Benchmark for C9H5ClN2OS (P-1)

### Volume
| source | value | notes |
|---|---|---|
| r²SCAN+rVV10 | 11.72 Å³/atom | calculated |
| lab | 12.66 Å³/atom | diffraction |